First-principles data

Formula, Symmetry, measured, Method, Volume per atom [Å3/atom]
InGaTe2, P-6m2, -, PBE+D3(BJ), 32.4
Cd3SSe2, R3, -, PET-OMAD-S (machine-learned potential), 27.0
β-AlF3, -, volume = 12.36 Å³/atom (diffraction), GGA-PBE, 12.9
Cd2ZnSe3, P3m1, -, MACE-MPA-0 (machine-learned potential), 28.0